{"formula": "CsCl-type AgSc", "xc": "PBE", "volume [Å³/atom]": 20.3, "experimental value": "volume = 19.86 Å³/atom (diffraction)"}
{"formula": "h-scandium nitride", "xc": "BLYP", "volume [Å³/atom]": 14.0, "experimental value": "ScN (Fm-3m): volume = 11.46 Å³/atom (diffraction)"}
{"formula": "diamond cubic tin", "case": "under 4 GPa pressure", "xc": "GFN1-xTB (tight binding)", "volume [Å³/atom]": 32.4, "experimental value": "Sn (Fd-3m) at ambient pressure: volume = 34.19 Å³/atom (diffraction)"}
{"formula": "cadmium telluride (CdTe)", "xc": "PET-OMat-S (machine-learned potential)", "volume [Å³/atom]": 36.4, "experimental value": "volume = 34.01 Å³/atom (diffraction)"}